| Formula | Symmetry | System | Theory | Remark | Result | observed |
|---|---|---|---|---|---|---|
| Ca3MgN | Pm-3m | Bi_Mg, sublattice concentration 1/8 | r2SCAN+rVV10 | - | density of states within about 0.4 eV of the Fermi energy 0.623 states/eV per atom | - |
| Zr6MoAg | C2/m | (100) surface, slab thickness = 4.7 Å | DFT-HSE06 | doubtful: it includes the strain energy of another functional's geometry | surface energy per unit area 1.5 J/m^2 | - |
| ordered Sb2Se0.5Te2.5 | Imm2 | (100) surface, slab thickness = 8.7 Å | DFT-PBEsol | - | E_vac − EF 4.2 eV | - |
| Ti5Sn | - | (100) film, about 8 Å thick, with Zr for the outermost Ti | DFT-r2SCAN | - | E_vac − EF 4.1 eV | - |
| Pt5Zn | P4/mmm | - | DFT-HSE06 | doubtful: it includes the strain energy of another functional's geometry | E_f -0.2 eV/atom | - |
| Ba4AgIn | P4/mmm | Pb substituting for Ag, 1 in 4 | DFT-PBEsol | - | substitution energy -1.2 eV | - |
| Zr2PtGe2 | P4/mbm | - | HISS | doubtful: the average over energy may be far from the value at the Fermi level itself, and can even change the other way | density of states within about 0.4 eV of the Fermi energy 0.326 states/eV per atom | - |
| MnFe2 | Fmmm | (001) surface, slab thickness = 6.0 Å | WC | - | magnetic moment 1.7 Bohr magnetons per atom | - |
| ordered AlP0.25As0.5Sb0.25 | Amm2 | neutral Al_As, calculated in a cell of 32 atoms | r2SCAN+D3(BJ)-ATM | - | calculated electronic gap between occupied and empty levels 0.000 eV | - |
| wurtzite-stannite copper cadmium germanium sulfide | - | Au_Cd, with 12.5% gold | DFT-HSE06 | - | calculated widest band gap in the vicinity of the Fermi level 1.621 eV; calculated electronic gap between occupied and empty levels 0.000 eV | undoped Cu2CdGeS4 (orthorhombic wurtzite-like, Pmn21): band gap = 2.05 eV (quoted from earlier experiment) |
| YFe4As2 | P42/mnm | (100) surface, slab thickness = 3.6 Å | DFT-r2SCAN | - | calculated energy gap 0.0 eV | - |
| Sc3Ir2CoSn3 | P-62m | neutral Sn_Ir, calculated in a cell of 27 atoms | HSE12s | doubtful | density of states within about 0.4 eV of the Fermi energy 0.245 states/eV per atom | - |